niobium molybdenum silicide NbMo<sub>4</sub>Si [Amm2], +2% uniaxial strain along [001] | r²SCAN+SOC | volume: 15.5 Å³/atom
beryllium zinc telluride BeZnTe<sub>2</sub> [R3m] | MACE-MPA-0 (machine-learned potential) | volume: 26.3 Å³/atom
Zn-Li compound Zn<sub>9</sub>Li [P4/mmm] | HSE | volume: 15.2 Å³/atom
In<sub>5</sub>P<sub>4</sub>Sb [Cm], +2% uniaxial strain along [100] | Hartree-Fock | volume: 28.8 Å³/atom
strontium calcium oxide SrCa<sub>5</sub>O<sub>6</sub> [C2/m] | HSE12+SOC | volume: 14.3 Å³/atom
cesium silver bromide CsAgBr<sub>2</sub> [P4/nmm] | r²SCAN+D3(BJ)-ATM | volume: 35.2 Å³/atom; vs measured: CsAgBr2 (Cmcm): volume 33.86 Å³/atom (diffraction)
BaCa3O4 [Cmmm] | PBEsol+D3(BJ) | volume: 14.9 Å³/atom
Cr-Au compound CrAu<sub>3</sub> [Pm-3m] | vdW-DF2 | volume: 19.9 Å³/atom
SrAgF4 [I4/mcm] | GGA-PBEsol | volume: 15.3 Å³/atom
W-Ag compound WAg<sub>5</sub> [R32] | r²SCAN | volume: 16.9 Å³/atom
CsCl-type KH [Pm-3m], +2.4% biaxial strain in the (001) plane | GGA-PBEsol | volume: 19.6 Å³/atom; vs measured: unstrained KH (Fm-3m): volume 23.15 Å³/atom (diffraction)
NaCl-type RaSe | GAM | volume: 42.3 Å³/atom
Pb<sub>2</sub>ZrCGe<sub>2</sub> [I-4m2] | HSE | volume: 23.3 Å³/atom
indium tin sulfide In<sub>2</sub>SnS [I-42d] | GGA-PBEsol | volume: 30.5 Å³/atom
strontium tin sulfide SrSnS<sub>2</sub> [R-3m] | LDA | volume: 25.1 Å³/atom
Ag2SnCl6 [R-3] | r²SCAN (remark: doubtful: two programs disagree under PBEsol) | volume: 25.9 Å³/atom
HgCd3Te4 [Pmm2] | r²SCAN | volume: 35.3 Å³/atom
W-Fe compound W<sub>3</sub>Fe<sub>5</sub> [P4/mmm], at 3 GPa | MACE-MPA-0 (machine-learned potential) | volume: 12.8 Å³/atom
Co-Ga compound CoGa<sub>2</sub> [P4/mmm], +1% biaxial strain in the (110) plane | r²SCAN+rVV10 | volume: 14.6 Å³/atom
Ga<sub>4</sub>Te<sub>3</sub>Se [Pm] | r²SCAN+D3(BJ) | volume: 29.0 Å³/atom
HgBeGeTe<sub>4</sub> [I-4] | GGA-PBEsol | volume: 29.3 Å³/atom
NiTeSe [P3m1] | r²SCAN | volume: 20.7 Å³/atom
In<sub>2</sub>AsN [P4/mmm] | HSE | volume: 18.0 Å³/atom
Pd-Cd-In compound Pd<sub>9</sub>CdIn<sub>2</sub> [P-3m1] | HSE12 | volume: 16.0 Å³/atom